Simulation summary

DFT (PBE) gives Ta<sub>2</sub>SiS (Amm2, No. 38) a V/N of 16.8 Å³/atom.

DFT (PBE) gives hexagonal diplatinum silicide (+2.4% uniaxial strain parallel to [0001]) a V/N of 14.9 Å³/atom. Measurements on unstrained Pt2Si (I4/mmm) find a volume of 15.49 Å³/atom (diffraction).

DFT (PBEsol) predicts that Cs<sub>2</sub>Pb<sub>2</sub>Cl<sub>3</sub>Br<sub>3</sub> (Pmmm, No. 47) (+1.6% uniaxial strain parallel to [010]) has a V/N of 38.4 Å³/atom.

PBE+D3(BJ) predicts that ScTaSe2Te2 (P3m1, #156) (uniaxial strain ε = -2% along [11-20]) has a V/N of 24.5 Å³/atom.

rev-vdW-DF2 predicts that LuZnTlC<sub>2</sub> (P-4m2, No. 115) has a V/N of 18.1 Å³/atom.

DFT (LDA) predicts that PdSe<sub>2</sub> (palladium diselenide) (P6<sub>3</sub>/mmc, No. 194) has a V/N of 19.3 Å³/atom. Experiment gives PdSe2 (Pbca) a volume of 21.20 Å³/atom (diffraction).

DFT (PBEsol) predicts that CoPtNi<sub>2</sub>Si<sub>4</sub> (Pm, No. 6) (-2% uniaxial strain parallel to [001]) has a V/N of 12.4 Å³/atom.

PBE+D3(BJ) predicts that SnSeTe (P3m1, No. 156) (-1.5% uniaxial strain parallel to [1-100]) has a V/N of 27.0 Å³/atom.

DFT (PBEsol) gives Sr<sub>2</sub>BiTaO<sub>6</sub> (Pmm2, No. 25) (8 GPa) a V/N of 15.0 Å³/atom.

DFT (PBEsol) predicts that monoclinic NiP2 (C2/c) has a V/N of 14.2 Å³/atom. As measured, NiP2 (C2/c) has a volume of 14.59 Å³/atom (diffraction).

optB88-vdW gives Al<sub>2</sub>NP (P-6m2, No. 187) (remark: doubtful: it relaxed to a cell whose proportions differ from the given one's by over 8%) a V/N of 21.0 Å³/atom.

MACE-MPA-0 (machine-learned potential) gives In<sub>4</sub>PAs<sub>2</sub>Sb (Pmm2, No. 25) a V/N of 30.4 Å³/atom.

PET-MAD-S 1.6 (machine-learned potential) gives Hf2Ti3Mo3N8 (Pm) (+1% uniaxial strain along [001]) a V/N of 10.4 Å³/atom.

GFN1-xTB (tight binding) gives Ge<sub>5</sub>Si<sub>3</sub> (R3m, No. 160) (+2.25% uniaxial strain parallel to [0001]) a V/N of 23.7 Å³/atom.

MACE-MPA-0+D3(BJ) (machine-learned potential) gives Cu<sub>4</sub>In<sub>3</sub>GaO<sub>8</sub> (C2/m, No. 12) a V/N of 13.3 Å³/atom.

DFT (LDA) predicts that Sc<sub>7</sub>InN<sub>8</sub> (Cmmm, No. 65) has a V/N of 11.1 Å³/atom.

PBE+D3(BJ) gives TaReS2Se2 (P-6m2) a V/N of 19.3 Å³/atom.

DFT (PBE) predicts that LiZnP (lithium zinc phosphide) (F-43m, No. 216) (+0.75% uniaxial strain parallel to [110]) has a V/N of 16.0 Å³/atom. When unstrained LiZnP (F-43m) is measured, the volume is 16.08 Å³/atom (diffraction).

DFT (LDA) predicts that Ag2GaVTe4 (I-4) has a V/N of 28.7 Å³/atom.

DFT (PBEsol) gives In<sub>2</sub>AlN<sub>3</sub> (I-4m2, No. 119) a V/N of 13.6 Å³/atom.

DFT (LDA) gives LiScTe<sub>4</sub> (P2<sub>1</sub>/c, No. 14) a V/N of 27.0 Å³/atom.

DFT (PBEsol) gives Al<sub>2</sub>AsSb (P-4m2, No. 115) (remark: doubtful) a V/N of 26.0 Å³/atom.

DFT (PBE) predicts that YGa<sub>2</sub> (P6/mmm, No. 191) has a V/N of 21.2 Å³/atom. Experiment gives it a volume of 21.05 Å³/atom (diffraction).

DFT (LDA) predicts that 8H-zinc monosulfide (P6<sub>3</sub>mc, No. 186) (+1.5% uniaxial strain parallel to [0001]) has a V/N of 19.1 Å³/atom. As measured, unstrained ZnS (8-layer polytype, P63mc) has a volume of 19.71 Å³/atom (diffraction).